{"compound": "MoAl2", "space_group": "P4/mmm", "method": "HISS", "average DOS within approximately ±0.2 eV of the Fermi level [states/eV per atom]": 0.273, "mean carrier speed at the Fermi energy [10⁵ m/s]": 3.542}
{"compound": "MnTaGaC", "space_group": "P-3m1", "method": "HSE06 hybrid DFT", "average DOS within approximately ±0.2 eV of the Fermi level [states/eV per atom]": 0.288, "spin polarisation near the Fermi level [%]": 8.61, "highest spin magnetic moment among all atomic sites [Bohr magnetons]": 3.368}
{"compound": "SrHg2In2", "space_group": "I4/mmm", "method": "HSE12s", "average DOS within approximately ±0.2 eV of the Fermi level [states/eV per atom]": 0.302}
{"compound": "L12 Ni₃Al", "system": "+1% strain applied along the [001] axis", "method": "LDA+SOC", "average DOS within approximately ±0.2 eV of the Fermi level [states/eV per atom]": 1.051, "highest spin magnetic moment among all atomic sites [Bohr magnetons]": 0.195, "maximum magnitude of the site-projected orbital moment [Bohr magnetons]": 0.012, "lab value": "unstrained Ni3Al (cubic Cu3Au type (L1_2), Pm-3m): ordered moment 0.075 μB (for Ni, magnetisation)"}
{"compound": "CuAl₂Se₄", "space_group": "I-42m, tetragonal", "method": "TASK", "average DOS within approximately ±0.2 eV of the Fermi level [states/eV per atom]": 0.604}
{"compound": "CoSi2", "space_group": "P4/mmm", "method": "r2SCAN meta-GGA", "average DOS within approximately ±0.2 eV of the Fermi level [states/eV per atom]": 0.415, "mean carrier speed at the Fermi energy [10⁵ m/s]": 3.739, "spin polarisation near the Fermi level [%]": -62.24, "highest spin magnetic moment among all atomic sites [Bohr magnetons]": 0.518}
{"compound": "W₂RhCu", "space_group": "I4/mmm, tetragonal", "method": "r2SCAN meta-GGA", "average DOS within approximately ±0.2 eV of the Fermi level [states/eV per atom]": 1.003, "mean carrier speed at the Fermi energy [10⁵ m/s]": 3.538, "polarization-averaged intraband plasma energy [eV]": 5.588, "unscreened plasma energy in the basal plane [eV]": 6.233, "Drude ħω_p (c-axis component) [eV]": 3.996, "bulk resistivity × MFP, directional mean [10⁻¹⁶ Ω m²]": 7.384}
{"compound": "Si", "space_group": "P-62m", "method": "r2SCAN meta-GGA", "average DOS within approximately ±0.2 eV of the Fermi level [states/eV per atom]": 0.422}
{"compound": "ordered Zr₀.₂₅Ti₀.₇₅N", "space_group": "Pmmm, orthorhombic", "method": "DFT-LDA", "average DOS within approximately ±0.2 eV of the Fermi level [states/eV per atom]": 0.392}
{"compound": "RuAuZn₂", "space_group": "Fm-3m, cubic", "system": "at the lattice parameters of RuCuZn₂", "method": "WC", "average DOS within approximately ±0.2 eV of the Fermi level [states/eV per atom]": 0.335, "mean carrier speed at the Fermi energy [10⁵ m/s]": 6.025}
{"compound": "MnNi₇", "space_group": "Fm-3m, cubic", "system": "-1.5% equibiaxial strain in (001)", "method": "r2SCAN+rVV10", "average DOS within approximately ±0.2 eV of the Fermi level [states/eV per atom]": 0.882, "spin polarisation near the Fermi level [%]": -68.26, "highest spin magnetic moment among all atomic sites [Bohr magnetons]": 3.520, "strain energy [meV atom⁻¹]": 4.231, "average in-plane stress (tensile positive) [GPa]": -4.539}
{"compound": "Ti₂LiSb₃", "space_group": "P-4m2, tetragonal", "system": "at the lattice parameters of Ti₂ZnSb₃", "method": "LDA (VWN)", "average DOS within approximately ±0.2 eV of the Fermi level [states/eV per atom]": 0.770}
{"compound": "Ba₂Au₂SnSbGe₄", "space_group": "Amm2, orthorhombic", "method": "optB86b-vdW", "average DOS within approximately ±0.2 eV of the Fermi level [states/eV per atom]": 0.329}
{"compound": "WCu2Ni", "space_group": "I4/mmm", "method": "SCAN", "average DOS within approximately ±0.2 eV of the Fermi level [states/eV per atom]": 0.588, "mean carrier speed at the Fermi energy [10⁵ m/s]": 2.977}
{"compound": "TaPd₂Pt", "space_group": "P4/mmm, tetragonal", "system": "at the lattice parameters of VPd₂Pt", "method": "DFT (PBEsol)", "average DOS within approximately ±0.2 eV of the Fermi level [states/eV per atom]": 1.321, "mean carrier speed at the Fermi energy [10⁵ m/s]": 2.475}
{"compound": "L12 TiNi₃", "space_group": "Pm-3m, cubic", "method": "DFT-LDA", "remark": "doubtful: the average over energy may be far from the value at the Fermi level itself, and can even change the other way", "average DOS within approximately ±0.2 eV of the Fermi level [states/eV per atom]": 0.458, "mean carrier speed at the Fermi energy [10⁵ m/s]": 2.001}
{"compound": "NiAu₂Cu", "space_group": "Pmmm, orthorhombic", "method": "DFT-LDA", "average DOS within approximately ±0.2 eV of the Fermi level [states/eV per atom]": 0.517, "mean carrier speed at the Fermi energy [10⁵ m/s]": 5.204}
{"compound": "Sc₂AlC", "space_group": "P6₃/mmc, hexagonal", "method": "DFT-LDA", "average DOS within approximately ±0.2 eV of the Fermi level [states/eV per atom]": 0.683}
{"compound": "PtTe", "space_group": "R-3m, rhombohedral", "system": "-1.6% equibiaxial strain in (0001)", "method": "r2SCAN+rVV10", "average DOS within approximately ±0.2 eV of the Fermi level [states/eV per atom]": 0.436, "mean carrier speed at the Fermi energy [10⁵ m/s]": 8.363}
{"compound": "Ta₂TiMoP₄", "space_group": "Pmm2, orthorhombic", "method": "DFT (PBEsol)", "average DOS within approximately ±0.2 eV of the Fermi level [states/eV per atom]": 0.222, "G_VRH [GPa]": 125.7, "aggregate Young's modulus Y (VRH) [GPa]": 312.0, "polycrystalline Poisson's ratio ν (Hill average)": 0.241, "longitudinal wave velocity of the polycrystalline aggregate [km/s]": 6.492, "v_t (polycrystal) [km/s]": 3.794}
{"compound": "LaZn2GaAl", "space_group": "Imm2", "method": "WC", "average DOS within approximately ±0.2 eV of the Fermi level [states/eV per atom]": 0.292}
{"compound": "CsCl-type LuPd", "space_group": "Pm-3m, cubic", "method": "BLYP", "average DOS within approximately ±0.2 eV of the Fermi level [states/eV per atom]": 0.587, "mean carrier speed at the Fermi energy [10⁵ m/s]": 7.545}
{"compound": "Ru2GeAl", "space_group": "P4/mmm", "system": "on the lattice of Ru2GeSn", "method": "r2SCAN meta-GGA", "average DOS within approximately ±0.2 eV of the Fermi level [states/eV per atom]": 0.568, "mean carrier speed at the Fermi energy [10⁵ m/s]": 4.366, "polarization-averaged intraband plasma energy [eV]": 6.166, "unscreened plasma energy in the basal plane [eV]": 6.313, "Drude ħω_p (c-axis component) [eV]": 5.861, "bulk resistivity × MFP, directional mean [10⁻¹⁶ Ω m²]": 9.480}
{"compound": "Sc₂O", "space_group": "I4₁/amd, tetragonal", "method": "r2SCAN-L", "average DOS within approximately ±0.2 eV of the Fermi level [states/eV per atom]": 0.639}